Calculated properties

[PBE+D3(BJ)] ordered In₀.₇₅Ga₀.₂₅Te₀.₅Se₀.₅ (P3m1), Cl_{Se} (next to 3 Ga), 1 out of 8 (remark: doubtful: the moment doesn't fit the electron count, so bands are partly filled on this k-mesh): net spin moment of the cell = 0.556 μB, largest spin moment on one atom = 0.042 μB
[r²SCAN+rVV10] alpha-PbO2-type O₂Ti, Cl_{O}, 1 out of 16 (remark: doubtful: it includes the strain energy of another functional's geometry): substitution energy = 3.97 eV
[DFT-LDA] rock-salt NSc: volume = 10.9 Å³ per atom [observed: volume 11.39 Å³/atom (diffraction)]
[HSE06 hybrid DFT] ordered Ga₀.₂Al₀.₈As (I4̄), (100) facet, 13.5 Å slab: calculated band gap = 1.09 eV